Simulation summary

layered LiO2Ti, same cell size and shape as LiMoO2 by DFT-PBE → mean density of states in a window of roughly ±0.2 eV centred on E_F 0.331 states/eV per atom, mean magnitude of the group velocity on the Fermi surface 4.459 10⁵ m/s
AuScSi (space group P-6m2, No. 187), (0001) plane strained biaxially by -0.5% by DFT (r2SCAN) → strain along the (0001) plane normal 0.389 %
ordered Sn0.1Si0.4Ge0.5 (space group I-4, No. 82), ε = +1% along [001], all other strain components zero by AM05 → harmonic average of the effective mass of holes over crystal directions 0.124 mₑ
CoAg (space group P-6m2), -3.6% uniaxial strain along [11-20] by EAM (force field) → V/N 14.1 Å³ per atom
In2Ga2P3As (space group R3m), -1.5% biaxial strain in the (0001) plane by RPBE → V/N 24.9 Å³ per atom
lithium manganese silicate (space group Fmm2, No. 42), (100) plane strained biaxially by -0.5% by DFT-PBE → net magnetization 0.00 Bohr magnetons per atom
Sr2ZrTiO6 (space group P4/mmm) by rSCAN → theoretical direct band gap 2.510 eV
corundum-type indium oxide (space group R-3c, No. 167), (11-20) plane strained biaxially by +2% by PBE+D3(BJ) → theoretical E_gap 0.77 eV; vs measured: unstrained In2O3 (rhombohedral (corundum-type), from the matched diffraction card and hexagonal indexing, R-3c): optical gap 3.08 eV (powder, UV-visible absorption)
HfSe4V (space group Pc, No. 7), (001) plane strained biaxially by -0.75% by DFT (LDA) → mean density of states in a window of roughly ±0.4 eV centred on E_F 0.450 states/eV per atom, spin polarisation near the Fermi level 68.75 %, largest atomic spin magnetic moment 1.355 μ_B
ordered Ge0.25Si0.75O2 (space group P321, No. 150), ordering with P321 symmetry, 12% of pairs unlike by DFT-PBE → energy relative to the P3 ordering -4.958 meV/atom
As2In7N2P3 (space group Imm2, No. 44) by GFN1-xTB (tight binding) → V/N 23.7 Å³ per atom
Ni2PtSi4Zr (space group Pm, No. 6) by MACE-MPA-0 (machine-learned potential) → V/N 14.7 Å³ per atom